Simulation summary

compound  space group  system  functional  remark  result  experimental value
Zr3Ta2Nb2N7 (zirconium tantalum niobium nitride)  #160  -  LDA  -  calculated band gap 0.00 eV  -
MnBi2Te4 (manganese bismuth telluride)  #166  +1.5% uniaxial deformation along [11-20]  PET-OMat-S+D3(BJ) (machine-learned potential)  not the ground state  energy relative to the unstrained cell 0.904 meV/atom; uniaxial stress, positive in tension 0.628 GPa  -
Na4CuPdF8  P-1  +2.4% biaxial strain in the (001) plane  PBEsol+U  -  largest spin moment on one atom 0.759 μB  -
zincblende indium phosphide  #216  -  PBEsol  doubtful  mean electronic relative permittivity 12.41; long-wavelength refractive index (mean over directions) 3.522  electronic permittivity 9.61 (cubic), refractive index 3.4 (zincblende, 300 K)
SiHfO4  P4/nbm  -  PBEsol  -  volume 9.5 Å³ per atom  SiHfO4 (I41/amd): volume 10.73 Å³/atom (diffraction)
wurtzite cadmium sulfide  #186  -0.8% uniaxial deformation along [11-20]  PBEsol  doubtful  mean electronic relative permittivity 6.285; long-wavelength refractive index (mean over directions) 2.507  unstrained CdS (greenockite, P63mc): refractive index 2.5; unstrained CdS (wurtzite, P63mc): electronic permittivity 5.2 (298 K)
Cd3SeTe2  #186  -  Stillinger-Weber (force field)  -  volume 31.8 Å³ per atom  -
GeBi2Te4  -  two-dimensional (2D) nanosheet  PBEsol  doubtful  electron affinity 4.82 eV  -
copper aluminum diselenide (CuAlSe2)  #166  -  r2SCAN  -  mean electron mass 0.35 electron masses  -
W2TeO9  #123  -  PBEsol  -  energy of formation -1.73 eV per atom  -
ZrPtSi (zirconium platinum silicide)  #216  -  r2SCAN  -  volume 19.0 Å³ per atom  ZrPtSi (Pnma): volume 16.17 Å³/atom (295 K, diffraction)
intermetallic TaRuCoNi  #216  -  LDA  doubtful: it includes the strain energy of another functional's geometry  energy of formation -0.02 eV per atom  -
ZrTiSe4 (zirconium titanium selenide)  #10  +2.4% isotropic strain within the (100) plane  PBEsol  -  density of states within about 0.2 eV of the Fermi level 0.152 states/eV per atom  -
InAlP2 (indium aluminum phosphide)  #156  -  r2SCAN  -  hole mass (harmonic mean over directions) 0.312 m_e  -
SiGe  #51  -3% isotropic strain within the (010) plane  GFN1-xTB (tight binding)  -  energy relative to the unstrained cell 18.70 meV/atom; mean in-plane stress, positive in tension -4.221 GPa  -
face-centered cubic silver  -  -  LDA (VWN)  -  density of states within about 0.2 eV of the Fermi level 0.263 states/eV per atom; mean Fermi velocity 14.17 10⁵ m/s  -